When In0.5Ga0.5N (alloy, wurtzite, P63mc) is measured, the band gap is 1.75 eV (film, 295 K, optical absorption). Calculations on the Ga1 In1 N2 (11-20) surface [P3m1, no. 156] (8.4 Å film) with HSE06@PBE yield a calculated bandgap of 1.7 eV. With GLLB-SC, we obtain for the (10-10) surface of CsTlI2 [P-3m1] (9.0 Å film) a calculated bandgap of 5.5 eV. With PBE+D3(BJ), we obtain for the As1 In2 P1 (110) surface [I-42d, no. 122] (8.5 Å film) a calculated bandgap of 1.2 eV. When bulk ZrO2 (tetragonal, P42/nmc) is measured, the band gap is 5.8 eV. Calculations on the t-ZrO₂ (100) surface (5.4 Å film) with HSE06@PBE yield a calculated bandgap of 4.5 eV.